Computed values

Task: estimate the PET-OMat-S (machine-learned potential) result for GeSi4C5 [R3m] (remark: without LO-TO splitting).
Answer: highest zone-center phonon frequency 901 cm-1

Q: What does PET-OMat-S (machine-learned potential) give for NiCu5Al2 [R-3m] (remark: without LO-TO splitting)?
A: The highest zone-center phonon frequency is 299 cm-1.

Q: What does SevenNet-l3i5 (machine-learned potential) give for Sr2TiPbO6 [Fm-3m, no. 225] (remark: without LO-TO splitting)?
A: The highest zone-center phonon frequency is 763 cm-1.

Task: estimate the GGA-PBE result for RbLi6BiO6 [R-3m] (on the lattice of KLi6BiO6) (remark: without LO-TO splitting).
Answer: highest zone-center phonon frequency 553 cm-1

Task: estimate the GGA-PBE result for Li2MgBi [P4/mmm] (remark: without LO-TO splitting).
Answer: highest zone-center phonon frequency 302 cm-1

Q: What does PET-OMAD-S (machine-learned potential) give for KNbSe2 [P63/mmc, no. 194] (-2% isotropic strain within the (0001) plane) (remark: without LO-TO splitting)?
A: The highest zone-center phonon frequency is 308 cm-1.

Q: What does SevenNet-l3i5 (machine-learned potential) give for TiNiSi4 [F222, no. 22] (remark: doubtful: it relaxed to a cell whose proportions differ from the given one's by over 8%; without LO-TO splitting)?
A: The highest zone-center phonon frequency is 459 cm-1.

Q: What does PET-MAD-S 1.6 (machine-learned potential) give for LiAlPI [P63mc, no. 186] (remark: without LO-TO splitting)?
A: The highest zone-center phonon frequency is 595 cm-1.

Experiment gives LiCl (Fm-3m) a highest zone-centre phonon of 201 cm⁻¹ (film, far-infrared transmission).
Q: What does r²SCAN give for rock-salt LiCl [Fm-3m, no. 225] (remark: doubtful; without LO-TO splitting)?
A: The highest zone-center phonon frequency is 211 cm-1.

Task: estimate the EAM (force field) result for TaCu [P-6m2] (remark: without LO-TO splitting).
Answer: highest zone-center phonon frequency 238 cm-1

Task: estimate the PET-OMAD-S (machine-learned potential) result for Si2GeSn [P3m1, no. 156] ([1-100] axis strained by -2.25%, remaining dimensions unchanged) (remark: without LO-TO splitting).
Answer: highest zone-center phonon frequency 453 cm-1

In experiments on InSb (zincblende, F-43m), the highest zone-centre phonon is 179.6 cm⁻¹ (300 K, polarized micro-Raman).
Q: What does AM05 give for wurtzite InSb (remark: without LO-TO splitting)?
A: The highest zone-center phonon frequency is 179 cm-1.

Task: estimate the SevenNet-l3i5 (machine-learned potential) result for FeCoNi [I4mm, no. 107] (remark: without LO-TO splitting).
Answer: highest zone-center phonon frequency 289 cm-1

Task: estimate the GFN1-xTB (tight binding) result for SnGe [F-43m] (remark: without LO-TO splitting).
Answer: highest zone-center phonon frequency 229 cm-1

Q: What does MACE-MPA-0 (machine-learned potential) give for a free-standing 2D crystal of GeGa2Te4 (remark: without LO-TO splitting)?
A: The highest zone-center phonon frequency is 160 cm-1.

In experiments on unstrained TaAs (non-centrosymmetric body-centred tetragonal, I41md), the highest zone-centre phonon is 260.9 cm⁻¹ (single crystal, 300 K, polarized Raman scattering).
Q: What does optB88-vdW give for WC-type TaAs (-1.5% isotropic strain within the (0001) plane) (remark: without LO-TO splitting)?
A: The highest zone-center phonon frequency is 242 cm-1.

Task: estimate the SevenNet-0 (machine-learned potential) result for SnGeSb4S8 [Cm, no. 8] (remark: without LO-TO splitting).
Answer: highest zone-center phonon frequency 277 cm-1

Task: estimate the RPBE result for NbSiC2 [P-4m2] (remark: without LO-TO splitting).
Answer: highest zone-center phonon frequency 680 cm-1

Task: estimate the PET-OMat-S (machine-learned potential) result for HfTi2VO8 [Cmm2, no. 35] (remark: without LO-TO splitting).
Answer: highest zone-center phonon frequency 770 cm-1

Task: estimate the GGA-PBEsol result for Ag2HgSn [F-43m] (remark: without LO-TO splitting).
Answer: highest zone-center phonon frequency 100 cm-1

Q: What does PET-OMat-S (machine-learned potential) give for FeTi2S3Se [Cm, no. 8] (remark: without LO-TO splitting)?
A: The highest zone-center phonon frequency is 362 cm-1.

Task: estimate the GGA-PBE result for rutile-type NiF2 (remark: not the ground state; without LO-TO splitting).
Answer: highest zone-center phonon frequency 487 cm-1

Experimentally, InN (F-43m) has a highest zone-centre phonon of 457 cm⁻¹ (film, Raman scattering).
Q: What does GGA-PBE give for InN (remark: without LO-TO splitting)?
A: The highest zone-center phonon frequency is 543 cm-1.

Task: estimate the MACE-MPA-0 (machine-learned potential) result for InB5P2Sb4 [P3m1, no. 156] (remark: without LO-TO splitting).
Answer: highest zone-center phonon frequency 603 cm-1